Simulation summary

[PBEsol] UAu₂Si₂ (space group I4/mmm): DOS near E_F (about ±0.4 eV) = 1.444 states/eV per atom, highest spin moment of any atom = 2.272 μ_B; vs lab value: ordered moment = 0.9 μB (tetragonal ThCr2Si2 type, single crystal, for U, 2 K, single-crystal neutron diffraction with bulk magnetization)
[r2SCAN+D3(BJ)] FeSCl₇ (space group P1): formation enthalpy = -0.72 eV/atom